NbBr5 (niobium pentabromide) [P-1, triclinic] by r2SCAN+rVV10, at 0 K, by one route → spontaneous polarisation 0.0 μC/cm²
MoP2Se2 [P63/mmc, hexagonal] by r2SCAN+D4 → holes' least distance to the next band, among the states near their edge 0.02 eV, hole mass in the lightest direction 0.77 mₑ, hole mass in the heaviest direction 1.02 mₑ, holes' distance to the next band at their edge 0.34 eV, mean electron mass within the layers 0.29 mₑ
SrPbO3 (strontium plumbate) [Cmcm, orthorhombic] by HSE06 → calculated least direct gap 2.35 eV; vs lab value: SrPbO3 (Pnma): band gap 1.76 eV (optical)
ZnPtTeO6 [P321, trigonal] by r2SCAN with spin-orbit coupling → valley splitting of the valence edge in r2SCAN 0.000 meV